First-principles data

## nickel bismuth chloride NiBi6Cl in C2/m
r2SCAN+rVV10 results
net magnetic moment: 0.00 μB/atom

## SrPtP in P-6m2
r²SCAN results
formation energy: -1.25 eV/atom

## tantalum niobium sulfide Ta2Nb3S2 in I4/mmm
r2SCAN, from the Fermi surface results
mean plasma frequency: 3.72 eV

## intermetallic LuZn2Al in Fm-3m
GGA-PBE results
net magnetic moment: 0.00 μB/atom

## rubidium hexachloropalladate in P-3m1
r2SCAN+rVV10 results
density: 3.43 g/cm³
energy above competing phases: 47 meV/atom
cohesive energy: 3.00 eV/atom

## AlSiTe3 in P-31m
HSE results
calculated least direct gap: 1.88 eV

## intermetallic Rh3Ga5 in P-1
r2SCAN+rVV10 results
net magnetic moment: 0.00 μB/atom

## magnesium iron boride MgFeB4 in Cmmm
r²SCAN results
largest atomic moment: 1.05 μB
magnetisation: 0.00 T
size of the spin polarisation at Fermi level: 0.0 %
lead of parallel spins over the best other order: -35.8 meV per magnetic atom

## potassium hafnium phosphide K2HfP2 in Ibam
r²SCAN results
electronic permittivity by r2SCAN: 5.29

## scandium zirconium iron silicide ScZrFe4Si4 in P4/mmm
r²SCAN results
density: 5.47 g/cm³
cohesive energy: 5.25 eV/atom
states at Fermi level: 0.332 per eV per atom

## Ca2NbON2 in P-3m1
r2SCAN+rVV10, for the best-conducting or the mean polarisation results
photon energy at which transitions between bands give an ε2 of 1 for the best-conducting or the mean polarisation: 1.12 eV

## Ca2SnAsBr5 in P3m1
r2SCAN+rVV10 results
electrons' least distance to the next band, among the states near their edge: 2.40 eV
holes' least distance to the next band, among the states near their edge: 0.00 eV
mean electron mass within the layers: 0.11 mₑ

## MgCdSn2P4 in I-4
G0W0 with spin-orbit coupling results
calculated band gap: 1.78 eV

## thorium osmium iodide ThOsI in P-3m1
GGA-PBEsol results
net magnetic moment: 0.00 μB/atom

## cesium hexachlorocerate(IV) in P-3m1
r2SCAN+rVV10 results
formation energy: -2.43 eV/atom
experimental value: Cs2CeCl6 (phase not stated): formation enthalpy -1974.1 kJ/mol (298 K)

## intermetallic CsPd2Bi4 in P4/mmm
r2SCAN+rVV10, from the Fermi surface results
mean plasma frequency: 4.26 eV

## terbium nickel silicide TbNi2Si6 in Cmcm, element: Ni
r²SCAN results
mean screening shift of Ni 2p3/2: 0.11 eV

## Ge3Se2Br2 in P21
r2SCAN+rVV10 results
net magnetic moment: 0.00 μB/atom

## sodium mercury tin selenide Na2HgSnSe4 in Pmn21, temperature: 300
Boltzmann equation in PET-MAD, on a structure that the potential relaxed and DFT didn't results
share of the lattice thermal conductivity that is tunnelling between modes at 300 K by the Boltzmann equation in a learned potential: 28 %
share of the heat-carrying phonons' scattering that is by four-phonon collisions at 300 K by the Boltzmann equation in a learned potential: 27 %
free path beyond which half of the heat is carried at 300 K by the Boltzmann equation in a learned potential: 5.1 nm

## strontium palladium silicide SrPd2Si2 in I4/mmm
r²SCAN results
mean absorption of a small sphere in water from 700 to 1350 nm: 6.3 μm² per μm³
mean absorption of a small sphere in water from 400 to 700 nm: 33.5 μm² per μm³

## Ba4CaO5 in I4
r2SCAN+rVV10 results
density: 5.68 g/cm³
energy above competing phases: 55 meV/atom
cohesive energy: 5.40 eV/atom

## intermetallic LaAlSn in P-6m2
r²SCAN results
formation energy: -0.68 eV/atom

## cerium magnesium cobalt germanide Ce4MgCo6Ge6 in Im-3m
the learned potential PET-OMATPES, at its own relaxed structure and not DFT's results
volume in a learned potential, at its own relaxed structure: 17.34 Å³ per atom
formation energy in a learned potential, at its own relaxed structures: -0.498 eV per atom
energy above rivals in a learned potential, at its own relaxed structures: 52 meV per atom

## KScBr2F2 in P4/mmm, temperature: 300
Boltzmann equation in PET-MAD, on a structure that the potential relaxed and DFT didn't results
mean lattice thermal conductivity at 300 K by the Boltzmann equation in a learned potential: 3.04 W/(m K)
lattice thermal conductivity in its best direction at 300 K by the Boltzmann equation in a learned potential: 3.82 W/(m K)
lattice thermal conductivity in its worst direction at 300 K by the Boltzmann equation in a learned potential: 1.48 W/(m K)
ratio of the best direction's lattice thermal conductivity to the worst's at 300 K by the Boltzmann equation in a learned potential: 2.59
mean lattice thermal conductivity with one isotope of each element at 300 K by the Boltzmann equation in a learned potential: 3.05 W/(m K)
mean width of the phonons, as a share of their frequency, at 300 K by the Boltzmann equation in a learned potential: 4.4 %

## spinel copper cobalt sulfide
r²SCAN results
width of the clear window above the lowest plasmon: 0.00 eV
width of the hyperbolic range of photon energy: 0.00 eV
chroma C*: 7
lightness L*: 74
redness a*: -4
yellowness b*: 5

## GeAs2Te4 in R-3m
r²SCAN results
net magnetic moment: 0.00 μB/atom

## rubidium stannate in Cmcm
r²SCAN results
volume: 19.1 Å³/atom

## 6R-PbI2 in R-3m
rev-vdW-DF2 results
formation energy: -0.63 eV/atom
experimental value: PbI2 (P-3m1): formation enthalpy -0.6063 eV/atom (standard enthalpy quoted from a thermochemical table)

## YSc2Se3Cl3 in P-1
r2SCAN+rVV10 results
formation energy: -2.27 eV/atom

## palladium titanium telluride Pd2TiTe2 in I-42d
derived from perturbation theory for the dielectric response (r2SCAN) results
largest principal refractive index: 4.36
mean Born charge of Pd: -2.03 e

## radium palladium zirconium oxide Ra2PdZrO6 in Fm-3m
r²SCAN results
static dielectric constant: 27.6

## intermetallic ZrNi3 in P63/mmc
r²SCAN results
spin polarisation of the current, negative for the minority spin: 0.0 %
lowest plasma frequency of any direction: 2.42 eV
highest plasma frequency of any direction: 2.74 eV
resistivity times mean free path: 37.6 10⁻¹⁶ Ω m²
resistivity times mean free path, along the best axis: 27.6 10⁻¹⁶ Ω m²
resistivity times mean free path, along the worst axis: 45.9 10⁻¹⁶ Ω m²